optB88-vdW run on WZr2Se3Te3 (Cm), at 4 GPa finished: density of states N(E) averaged over approximately E_F ± 0.2 eV = 0.498 states/eV per atom
optB86b-vdW run on Sr2PtLi (R3m, No. 160) (remark: doubtful) finished: mean carrier speed at the Fermi energy = 4.165 10⁵ m/s
HSE06+D3(BJ) run on TaW3S4Se4 (Imm2, No. 44) finished: volume per atom = 18.2 Å^3/atom
PBEsol+D3 run on BiPOS2 (P4/nmm, No. 129) (remark: doubtful: it includes the strain energy of another functional's geometry) finished: formation energy from the elements = -0.57 eV/atom
DFT-HSE06 run on TaIr (Pnma) (remark: doubtful: it relaxed to a cell whose proportions differ from the given one's by over 8%) finished: formation energy from the elements = -0.77 eV/atom
DFT-PBEsol run on BaPd2Ga (Pmmn, No. 59) finished: density of states N(E) averaged over approximately E_F ± 0.2 eV = 0.370 states/eV per atom, arithmetic mean of the Voigt and Reuss shear moduli = 20.15 GPa, polycrystalline Young's modulus (Hill) = 54.01 GPa, Hill-averaged Poisson ratio = 0.340, polycrystalline longitudinal sound velocity = 3.306 km/s, v_t (polycrystal) = 1.627 km/s
DFT-r2SCAN run on AuNi2Sn2 (Pmma, No. 51) finished: formation energy from the elements = -0.17 eV/atom
SevenNet-0+D3(BJ) (machine-learned potential) run on BiSeI (P21/m) (remark: doubtful: it relaxed to a cell whose proportions differ from the given one's by over 8%) finished: min. optical phonon freq. at Γ (imag. as negative) = 29.91 cm⁻¹
DFT (LDA) run on Ca2Sn (Pnma) (remark: doubtful: it relaxed to a cell whose proportions differ from the given one's by over 8%) finished: volume per atom = 29.3 Å^3/atom
DFT-r2SCAN run on 4H-elemental silver finished: volume per atom = 17.3 Å^3/atom; vs experimental value: volume = 18.04 Å³/atom (diffraction)
MACE-MPA-0 (machine-learned potential) run on carbon diselenide (Pa-3, No. 205) (remark: doubtful: it includes the strain energy of another functional's geometry) finished: total energy with respect to the R-3c structure = 880.3 meV per atom
DFT-PBEsol run on Co3Ni (P-6m2, No. 187) finished: density of states N(E) averaged over approximately E_F ± 0.2 eV = 0.979 states/eV per atom, mean carrier speed at the Fermi energy = 2.990 10⁵ m/s, spin polarisation of the electronic states near the Fermi level = -68.47 %, highest spin moment of any atom = 1.601 μB, M_orb for the most magnetic atomic species = 0.067 μB
DFT-PBEsol run on chromium titanium aluminum carbide (P63/mmc, No. 194), shear strain of +2.25% between the [11-20] and [0001] directions finished: density of states N(E) averaged over approximately E_F ± 0.4 eV = 0.668 states/eV per atom, spin polarisation of the electronic states near the Fermi level = 15.53 %, highest spin moment of any atom = 0.660 μB, strain-induced change in total energy = 2.303 meV per atom, shearing stress = 3.113 GPa
DFT-PBEsol run on vacancy-ordered double perovskite caesium hexachloroplatinate finished: volume per atom = 29.4 Å^3/atom; vs experimental value: volume = 29.35 Å³/atom (diffraction)
LAK run on BaMgAg2Nb2O8 (P-3, No. 147) (remark: doubtful: it includes the strain energy of another functional's geometry) finished: formation energy from the elements = -2.42 eV/atom
SevenNet-0 (machine-learned potential) run on MgTl2CdF6 (P4/mmm, No. 123), P = 3 GPa finished: volume per atom = 15.6 Å^3/atom
DFT-r2SCAN run on BaAgGa6 (P4/mmm, No. 123) finished: bulk modulus = 60 GPa
DFT-r2SCAN run on NiCu2 (Cmmm, No. 65) finished: density of states N(E) averaged over approximately E_F ± 0.2 eV = 0.628 states/eV per atom
DFT-HSE06 run on CaIn2Bi2 (P63/mmc) finished: arithmetic mean of the Voigt and Reuss shear moduli = 20.09 GPa, polycrystalline Young's modulus (Hill) = 50.78 GPa, single-crystal elastic constant C11 = 65.40 GPa, single-crystal elastic constant C12 = 22.57 GPa, single-crystal elastic constant C13 = 21.87 GPa, single-crystal elastic constant C33 = 59.15 GPa
WC run on Mg5HgS4Se2 (P3m1, No. 156), biaxially strained by -4.5% in the (11-20) plane finished: hole conductivity effective mass (directional harmonic mean) = 0.551 mₑ, strain-induced change in total energy = 14.76 meV per atom, average of the two in-plane principal stresses (tension taken as positive) = -1.763 GPa
HSE12 run on FeAs3O7 (C2221, No. 20) (remark: not the ground state) finished: highest spin moment of any atom = 1.098 μB
HSE12s run on AgSnSb (P3m1), -0.5% biaxial strain in the (0001) plane finished: density of states N(E) averaged over approximately E_F ± 0.2 eV = 0.355 states/eV per atom, mean carrier speed at the Fermi energy = 9.261 10⁵ m/s
DFT (LDA) run on Hg2Sn2STe3 (Pmmm, No. 47) (remark: doubtful: it includes the strain energy of another functional's geometry) finished: formation energy from the elements = -0.24 eV/atom
DFT-PBEsol run on Rb2NbBr6 (C2/m, No. 12) finished: density of states N(E) averaged over approximately E_F ± 0.2 eV = 0.982 states/eV per atom